WO3 (P4/nmm) / PBE (remark: doubtful: it includes the strain energy of another functional's geometry) / ΔEf: -2.23 eV atom⁻¹ [experiment: WO3 (P21/c): formation enthalpy = -2.1839 eV/atom (298 K, yellow form)]
Ba2CoSe2O6Cl2 (Pnnm) / PBEsol / length of lattice vector a: 6.768 Å / cell length b: 12.50 Å / cell parameter along the c axis: 5.343 Å / density ρ: 4.838 g/cm^3 / nearest-neighbor distance averaged over all atoms: 2.015 Å / minimum first-shell coordination distance d_min of Co: 2.035 Å [experiment: a = 6.763, b = 12.645, c = 5.387 Å (293 K, diffraction, on the paper's own axes)]
ordered Na1.5Li1.5P (P3m1) / PET-MAD-S 1.6 (machine-learned potential) / wavenumber of the lowest-lying optical phonon at the Brillouin zone centre (negative if imaginary): 73.97 cm⁻¹
InS (Fm-3m) / LDA / volume per atom: 21.4 A^3/atom [experiment: InS (Pnnm): volume = 23.29 Å³/atom (diffraction)]
InAlO3, sheet, using the GaAlO3 cell parameters / PBEsol / electron band mass: 0.55 m₀
NbSSe, sheet, isotropic in-plane strain of +1.5% / r²SCAN (remark: doubtful) / work function φ: 5.83 eV
AgSr2CBr (P4/mmm) / PET-OMAD-S (machine-learned potential) / bulk modulus K: 45 GPa
Fe2SbCl, sheet, using the Fe2AsCl cell parameters / PBE / net magnetization: 1.26 μB/atom
Ni3Fe (I4/mmm), +2.4% biaxial strain parallel to (001) / PBE / density of states within about 0.2 eV of the Fermi energy: 0.988 states/eV per atom / average Fermi velocity: 2.441 10⁵ m/s / spin polarization near the Fermi level: -67.39 % / largest local magnetic moment (spin contribution): 2.805 μB [experiment: unstrained Ni3Fe (Pm-3m): ordered moment = 2.97 μB (for Fe, neutron diffraction)]
Ba2ZrTiO6 (P4/mmm), ε = +2.4% along [100], all other strain components zero / LDA / nearest-neighbor distance averaged over all atoms: 2.175 Å / minimum first-shell coordination distance d_min of Ti: 1.981 Å / maximum first-shell Ti–neighbour separation r_max: 2.040 Å
AgCuAl (Imm2) / PBEsol / maximum first-shell Ag–neighbour separation r_max: 3.239 Å
Ba3Ti2SnO9 (P4/mmm) / SevenNet-l3i5 (machine-learned potential) / wavenumber of the lowest-lying optical phonon at the Brillouin zone centre (negative if imaginary): -273.2 cm⁻¹